Calculated properties

DFT-PBEsol predicts that ordered Si0.75Ge0.25 [P-4m2] has a mean atomic volume of 21 Å³ per atom.

SevenNet-0 (machine-learned potential) gives Zr2TiC [P63/mmc] an enthalpy of formation of -0.4 eV/atom.

DFT-r2SCAN gives HfSn5N8 [I-4] a conduction-band effective mass of 0.14 m0.

DFT-PBEsol predicts that Ga2AlAsSb2 [P3m1] has an enthalpy of formation of -0.2 eV/atom.

DFT-PBEsol predicts that CoPd2Au2Cu [Pm] (+2% biaxial strain in the (001) plane, other dimensions held) has a net magnetic moment μ of 0.4 μ_B/atom.

rev-vdW-DF2 predicts that AlBN2 [Pmm2] has a mean atomic volume of 11 Å³ per atom.

rVV10 predicts that ZrSi [Fm-3m] (on the lattice of ZrAs) has a density of states within about 0.2 eV of the Fermi energy of 0.264 states/eV per atom, an avg. Fermi velocity vF of 4.247 10⁵ m/s, an isotropic shear modulus μ (Hill approximation) of 42.35 GPa, an aggregate Young's modulus Y (VRH) of 109.9 GPa, a C11 of 211.1 GPa and a C12 of 30.39 GPa.

DFT-PBE predicts that a sheet of CoBr2 (remark: not the ground state) has a workfunction of 5.1 eV.

DFT-PBEsol gives 4H-ZnS [P63mc] (+1.6% biaxial strain in the (0001) plane, other dimensions held) a lowest q = 0 optical phonon frequency ν_opt (minus sign if imaginary) of 53.32 cm⁻¹.

As measured, unstrained MnNi (P4/mmm) has a volume of 11.89 Å³/atom (diffraction). MEAM (force field) gives MnNi [Amm2] (+1% uniaxial strain along [010]) a mean atomic volume of 12 Å³ per atom.

DFT-PBEsol gives BaB2ZrO6 [R-3] (-2% biaxial strain in the (0001) plane) (remark: doubtful) a conduction-band effective mass of 1.68 m0.

DFT-PBEsol gives RhCo2 [C2/m] (-1% uniaxial strain along [010]) a net magnetic moment μ of 1.2 μ_B/atom.